Calculated properties

Crystal & Space group & Case & expt. & Method & Remark & Result \\
\hline
hexagonal Ba$_3$Ti$_3$O$_6$(BO$_3$)$_2$ & #189 & (0001) face & - & DFT (r2SCAN) & - & ionization energy 4.66 eV \\
hexagonal Y-Au-Sn compound YAuSn & #186 & - & - & r2SCAN+rVV10 & - & shear modulus 50 GPa; Young's modulus 126 GPa \\
tetragonal Hf$_5$N$_4$ (hafnium nitride) & #87 & - & - & DFT (r2SCAN) & - & formation energy -1.74 eV/atom \\
orthorhombic CaMgSb$_2$ (calcium magnesium antimonide) & #62 & - & - & r2SCAN+rVV10 & - & bulk modulus 40 GPa \\
hcp Y & - & (10$\bar{1}$1) face & - & DFT (r2SCAN) & - & surface energy 1.03 J/m2 \\
orthorhombic MgH$_2$ (magnesium hydride) & #61 & - & - & DD-RSH-CAM & - & theoretical excess of the least direct gap over the band gap by DD-RSH-CAM 0.00 eV \\
orthorhombic Rh$_2$Zn$_2$B (rhodium zinc boride) & #63 & - & - & DFT (r2SCAN) & - & bulk modulus 191 GPa \\
rhombohedral PbSn(BO$_3$)$_2$ & #148 & - & - & DFT (r2SCAN) & without LO-TO splitting & highest zone-center phonon frequency 1232 cm-1 \\
TiS3 & P21/m & - & volume 18.12 Å³/atom (293 K, diffraction) & rev-vdW-DF2 & - & volume 18.4 Å³/atom \\
rhombohedral Sm$_2$TlTe (samarium thallium telluride) & #166 & neutral Tl-site vacancy & - & r2SCAN+rVV10 & 4f moments left out & change of the net moment by a vacancy 0.00 μB \\
tetragonal Cd$_2$SnSiP$_4$ & #82 & As substituting for Sn & - & r2SCAN, against HSE06's band edges & - & defect's donor level, below the conduction-band bottom 0.80 eV; defect's acceptor level, above the valence-band top 1.53 eV; defect's deepest level, from the nearer band edge 0.80 eV; peak of the defect's emission 0.96 eV; defect's classical barrier to capture 1.15 eV \\
rhombohedral CdTi(BO$_3$)$_2$ & #148 & neutral O-site vacancy & - & DFT (r2SCAN) & - & change of the net moment by a vacancy 0.00 μB \\
monoclinic LaV$_3$O$_9$ (lanthanum vanadium oxide) & #11 & W substituting for vanadium & - & the study of a defect (r2SCAN, against HSE06's band edges) & - & defect's formation energy in mid-gap, under the growth that favours it 0.18 eV \\
monoclinic Ca$_2$VWO$_6$ (calcium vanadium tungsten oxide) & #14 & - & - & DFT (r2SCAN) & - & largest atomic moment 1.80 μB; magnetisation 0.00 T; lead of parallel spins over the best other order -87 meV per magnetic atom \\
monoclinic TlTeS & #14 & carriers: holes & - & hybrid DFT (HSE06) & - & hole mass in HSE06, in the lightest direction 0.24 mₑ; hole mass in HSE06, in the heaviest direction 0.53 mₑ; assured density-of-states mass of the holes in HSE06 0.33 mₑ; complexity factor of the holes in HSE06 1.0; assured complexity factor of the holes in HSE06 1.0; least vertical distance from the holes' band to the next, near its edge, in HSE06 0.40 eV \\
BaSc2Te4 & Pnma & (100) surface & - & r2SCAN+rVV10 & - & surface energy 0.56 J/m2 \\
hexagonal antiperovskite Ba$_3$SbN & #194 & - & - & hybrid DFT (HSE06) & - & theoretical band gap 1.43 eV \\
cubic BiPdS (bismuth palladium sulfide) & #198 & - & - & r2SCAN+rVV10 & - & shear modulus 34 GPa; Young's modulus 91 GPa \\
orthorhombic Sm-Ni-Hg compound Sm$_2$Ni$_2$Hg & #65 & - & - & DFT (r2SCAN) & - & formation energy -0.46 eV/atom \\
orthorhombic Sr$_2$Fe$_2$O$_5$ (strontium iron oxide) & #69 & - & - & hybrid DFT (HSE06) & - & net magnetic moment 0.00 μB/atom \\
tetragonal Mg-Nb-Ru compound MgNb$_2$Ru$_3$ & #123 & - & - & DFT (r2SCAN) & - & volume 15.7 Å³/atom \\
hexagonal Co$_2$SbSe & #187 & (11$\bar{2}$2) face & - & r2SCAN+rVV10 & - & work function 4.70 eV \\
monoclinic Mg$_2$CdSe$_3$ (magnesium cadmium selenide) & #12 & - & - & hybrid DFT (HSE06) & - & theoretical least direct gap 1.67 eV; theoretical band gap with spin-orbit coupling 1.66 eV \\
monoclinic Tl$_5$CeS$_4$ (thallium cerium sulfide) & #12 & - & - & DFT (r2SCAN) & - & theoretical least direct gap 0.16 eV \\
monoclinic Ir$_8$As$_{23}$S & #6 & - & - & DFT (r2SCAN) & - & shear modulus 94 GPa; Young's modulus 230 GPa \\
Mn13Ge2 & P-3m1 & - & - & DFT (r2SCAN) & - & volume 14.7 Å³/atom \\
trigonal Ir$_3$Si$_2$ (iridium silicide) & #164 & (10$\bar{1}$2) face & - & DFT (LDA) & - & surface energy 2.51 J/m2 \\
Nd2Hg7 & P-3m1 & - & - & DFT (r2SCAN) & - & volume 24.5 Å³/atom \\
monoclinic CaMgTe$_2$O$_8$ & #13 & - & - & r2SCAN+rVV10 & - & volume 12.5 Å³/atom \\
KLi2BO3 & Pmmn & - & KLi2BO3 (Pnma): volume 11.82 Å³/atom (diffraction) & DFT (r2SCAN) & - & volume 11.7 Å³/atom \\
rhombohedral CdIn$_4$Sb$_4$S & #160 & (11$\bar{2}$0) face & - & RPBE & on (11−20), C next to In, O to In and Sb & barrier to splitting gaseous CO2 in RPBE 2.076 eV \\
BaInBi & P3m1 & - & - & r2SCANh & - & net magnetic moment 0.00 μB/atom \\